DFT results

Q: What does DFT-PBE give for Li3SbTe4 (Pmm2)?
A: The crystal density is 4.103 g cm⁻³ and the avg. NN distance r_NN is 2.711 Å.

Q: What does DFT-PBEsol give for Li3As (Fm-3m)?
A: The crystal density is 2.832 g cm⁻³, the avg. NN distance r_NN is 2.632 Å, the lattice parameter a is 6.078 Å and the ⟨d_NN⟩ (As site, 8-fold coordination) is 2.632 Å.
In experiments on it, a = 6.214 Å (powder X-ray diffraction). In experiments on Li3As (hexagonal, P63/mmc), the density is 2.42 g/cm³ (calculated density).

Q: What does PBE+D3(BJ) give for SbB7N8 (Imm2)?
A: The crystal density is 3.179 g cm⁻³, the avg. NN distance r_NN is 1.508 Å, the lattice parameter a is 2.613 Å, the unit-cell edge length b is 25.87 Å, the cell length c is 4.783 Å and the ⟨d_NN⟩ (Sb site, 3-fold coordination) is 1.834 Å.

Task: estimate the r2SCAN+D3(BJ) result for InB5N6 (P-62m).
Answer: crystal density 3.516 g cm⁻³, avg. NN distance r_NN 1.514 Å, lattice parameter a 4.638 Å, cell length c 6.413 Å and ⟨d_NN⟩ (In site, 3-fold coordination) 1.934 Å

Task: estimate the DFT-r2SCAN result for beta-Mg2Si.
Answer: crystal density 2.001 g cm⁻³, avg. NN distance r_NN 2.745 Å, lattice parameter a 6.338 Å and ⟨d_NN⟩ (Mg site, 4-fold coordination) 2.745 Å
Experiment gives it a density of 2 g/cm³ (antifluorite) and a = 6.338 Å (cubic).

Task: estimate the DFT-PBEsol result for LuScGaN3 (I4mm).
Answer: crystal density 8.043 g cm⁻³, avg. NN distance r_NN 2.145 Å, lattice parameter a 3.205 Å, cell length c 13.33 Å and ⟨d_NN⟩ (Lu site, 6-fold coordination) 2.273 Å

Q: What does DFT-PBEsol give for CaCuH3 (Pm-3m)?
A: The crystal density is 3.921 g cm⁻³, the avg. NN distance r_NN is 1.928 Å, the lattice parameter a is 3.561 Å and the ⟨d_NN⟩ (Cu site, 6-fold coordination) is 1.781 Å.

Task: estimate the DFT-PBE result for ZrTiN2 (P4/mmm).
Answer: crystal density 6.299 g cm⁻³, avg. NN distance r_NN 2.142 Å, lattice parameter a 3.154 Å, cell length c 13.29 Å and ⟨d_NN⟩ (Zr site, 6-fold coordination) 2.255 Å